## laitakarite (Bi4Se3), +2.4% uniaxial strain along [11-20]
PET-MAD-S 1.6+D3(BJ) (machine-learned potential) results
mean atomic volume: 31 Å³ per atom
lab value: unstrained Bi4Se3 (R-3m): volume 30.08 Å³/atom (diffraction)

## In6GaAs2Sb5 (R3m)
DFT-PBEsol results
formation energy: -0.1 eV atom⁻¹

## silver aluminum selenide (AgAlSe2) (Ibam)
DFT-HSE06 results
remark: doubtful: it relaxed to a cell whose proportions differ from the given one's by over 8%
formation energy: -0.7 eV atom⁻¹

## La2MnFe3As4 (P-4m2)
SOGGA results
remark: not the ground state
net spin moment: 0.5 μB/atom

## GdSc2ZnN (P4/mmm), at 10 GPa
DFT-HSE06 results
net spin moment: 1.5 μB/atom

## Sb2Ga2SSe5 (P-3m1), +0.5% uniaxial strain along [11-20]
rev-vdW-DF2 results
density of states N(E) averaged over approximately EF ± 0.2 eV: 0.181 states/eV per atom
elastic strain energy: 0.129 meV per atom
tension-positive uniaxial stress: 0.362 GPa

## Nb5WSi4 (P4/mmm)
PET-OMat-S (machine-learned potential) results
elastic constant C44: 3.48 GPa
Poisson's ratio νH in the Hill approximation: 0.435

## sodium niobate (NaNbO3) (P4mm), +3.6% shear strain between [001] and [110]
DFT-HSE06 results
avg. NN distance rNN: 1.991 Å
shortest O–neighbor distance in the first coordination shell: 1.823 Å
first-shell O bond distance (max.): 2.022 Å